As measured, Ta2C (P-3m1) has a formation enthalpy of -202.92 kJ/mol (298 K). With PBEsol, we obtain for Ta2C (tantalum hemicarbide) in R-3m a heat of formation of -0.52 eV atom⁻¹. Calculations on Al7GaAs4Sb4 in Cm with r2SCAN yield a heat of formation of -0.39 eV atom⁻¹. Calculations on NbWSe4 in Cm with rev-vdW-DF2 yield a heat of formation of -0.71 eV atom⁻¹. With PBE+D3(BJ), we obtain for ordered RbCl0.5I0.5 in P4/mmm (remark: doubtful: it includes the strain energy of another functional's geometry) a heat of formation of -1.90 eV atom⁻¹. With PBE, we obtain for CrFeSi2 in P2_1 (remark: doubtful: it includes the strain energy of another functional's geometry) a heat of formation of -0.33 eV atom⁻¹. With MACE-MPA-0 (machine-learned potential), we obtain for CoNiAl5 in Cm a heat of formation of -0.23 eV atom⁻¹. With SevenNet-l3i5 (machine-learned potential), we obtain for MnCdTe2 in P312 (remark: not the ground state) a heat of formation of -0.19 eV atom⁻¹. Calculations on Li2NbBiO6 in R-3 with r2SCAN (remark: doubtful: it includes the strain energy of another functional's geometry) yield a heat of formation of -2.01 eV atom⁻¹. Calculations on Zr2CSn MAX phase with PBE yield a heat of formation of -0.84 eV atom⁻¹. With LDA, we obtain for AlGa3In3YN8 in Pm a heat of formation of -0.74 eV atom⁻¹. Calculations on a 2D form of Sn2Ge2TeSe3 with PBEsol yield a heat of formation of -0.16 eV atom⁻¹. With PBEsol, we obtain for W2MoSi6 in C2/m a heat of formation of -0.49 eV atom⁻¹. With PW91, we obtain for WZrSi in Ima2 (remark: doubtful: it includes the strain energy of another functional's geometry) a heat of formation of -0.39 eV atom⁻¹. With PET-OMat-S (machine-learned potential), we obtain for GaAlNAs in Pm a heat of formation of -0.47 eV atom⁻¹. With PBE+D3(BJ), we obtain for Al2AgCuSe4 in I-4 a heat of formation of -0.53 eV atom⁻¹. Calculations on LiAgS in Cmcm with PBE+D3(BJ) (remark: doubtful: it includes the strain energy of another functional's geometry) yield a heat of formation of -0.68 eV atom⁻¹. With LDA, we obtain for ReLiSrBaO6 in F-43m a heat of formation of -2.86 eV atom⁻¹. Calculations on InAlSr6N6 in P-6 with PW91 yield a heat of formation of -0.94 eV atom⁻¹. With PBEsol, we obtain for ReTe2 in Pa-3 (remark: doubtful) a heat of formation of 0.26 eV atom⁻¹. With PET-OMAD-S (machine-learned potential), we obtain for Mo2TaW3B2P2 in Pm a heat of formation of -0.36 eV atom⁻¹. With LDA, we obtain for Fe4Ba2P3Br3 in Amm2 (remark: doubtful: it includes the strain energy of another functional's geometry) a heat of formation of -0.71 eV atom⁻¹. With PBEsol, we obtain for Rb2N2O3Se2S in Pm a heat of formation of -0.48 eV atom⁻¹. Measurements on CdS (F-43m) find a formation enthalpy of -147.6 kJ/mol, or -0.7651 eV/atom (powder, 298 K, oxide melt drop solution calorimetry). With RPBE, we obtain for zinc blende cadmium(II) sulfide (remark: doubtful: it includes the strain energy of another functional's geometry) a heat of formation of -0.62 eV atom⁻¹. Calculations on NbTiN2 in I4_1/amd with optB88-vdW (remark: doubtful: it includes the strain energy of another functional's geometry) yield a heat of formation of -1.64 eV atom⁻¹.